Simulation summary

orthorhombic Nb3TaO8 [No. 21], (100) biaxial strain, ε = +2%
functional: PBEsol
remark: doubtful
mean density of states in a window of roughly ±0.4 eV centred on EF: 0.225 states/eV per atom

monoclinic Si8C5Ge3 [No. 6], P = 20 GPa
functional: PBEsol
mean density of states in a window of roughly ±0.4 eV centred on EF: 0.178 states/eV per atom

hexagonal Zr5Sn3 [No. 193]
functional: MS2
mean density of states in a window of roughly ±0.4 eV centred on EF: 0.580 states/eV per atom

CdCrSSe [R3m]
functional: AM05
mean density of states in a window of roughly ±0.4 eV centred on EF: 0.325 states/eV per atom
maximum atom-resolved spin moment: 3.251 Bohr magnetons

tetragonal WMoGeSi3 [No. 99], (001) plane strained biaxially by +3.6%, remaining dimensions unchanged
functional: LDA
mean density of states in a window of roughly ±0.4 eV centred on EF: 0.146 states/eV per atom
E_strain: 54.13 meV per atom
avg. in-plane stress (+ = tension): 16.38 GPa

hexagonal ZrFe6Ge6 [No. 191]
functional: TPSS
mean density of states in a window of roughly ±0.4 eV centred on EF: 0.741 states/eV per atom
degree of spin polarisation around EF: -14.52 %
maximum atom-resolved spin moment: 2.060 Bohr magnetons
measured: ordered moment = 1.96 μB (for Fe, 2 K, powder neutron diffraction)

MnNi2O4 [Fd-3m]
functional: PBEsol
remark: not the ground state; doubtful
mean density of states in a window of roughly ±0.4 eV centred on EF: 0.945 states/eV per atom
degree of spin polarisation around EF: 4.44 %
maximum atom-resolved spin moment: 3.007 Bohr magnetons

orthorhombic NbW3S8 [No. 25], uniaxial strain ∥ [001]: +1.2%
functional: r2SCAN+rVV10
mean density of states in a window of roughly ±0.4 eV centred on EF: 0.215 states/eV per atom

tetragonal TiNb3Co8 [No. 115], (001) biaxial strain, ε = -1%
functional: PBE
mean density of states in a window of roughly ±0.4 eV centred on EF: 1.525 states/eV per atom
degree of spin polarisation around EF: -10.49 %
maximum atom-resolved spin moment: 0.428 Bohr magnetons
E_strain: 2.882 meV per atom
avg. in-plane stress (+ = tension): -3.678 GPa

orthorhombic TaW2O8 [No. 38], uniaxial strain ∥ [010]: -0.8%
functional: PBE
mean density of states in a window of roughly ±0.4 eV centred on EF: 0.203 states/eV per atom

rhombohedral MgMn4S6 [No. 148]
functional: TPSS
mean density of states in a window of roughly ±0.4 eV centred on EF: 0.515 states/eV per atom
degree of spin polarisation around EF: -35.25 %
maximum atom-resolved spin moment: 4.124 Bohr magnetons

Hf3Zr2S5Te5 [P3m1], +1.5% biaxial strain in the (0001) plane
functional: r2SCAN+D3(BJ)
remark: doubtful
mean density of states in a window of roughly ±0.4 eV centred on EF: 0.139 states/eV per atom

hexagonal Y2Ni12As7 [No. 174], (0001) plane strained biaxially by +2%, remaining dimensions unchanged
functional: PBE
mean density of states in a window of roughly ±0.4 eV centred on EF: 0.645 states/eV per atom
E_strain: 10.71 meV per atom
avg. in-plane stress (+ = tension): 6.037 GPa

tetragonal SrBiNO2 [No. 140]
functional: r2SCAN
remark: doubtful
mean density of states in a window of roughly ±0.4 eV centred on EF: 0.293 states/eV per atom

trigonal Ir7Ge2Si2 [No. 156]
functional: LDA
mean density of states in a window of roughly ±0.4 eV centred on EF: 0.530 states/eV per atom

cubic Ba4Zr3TaO12 [No. 229]
functional: r2SCAN+rVV10
mean density of states in a window of roughly ±0.4 eV centred on EF: 0.149 states/eV per atom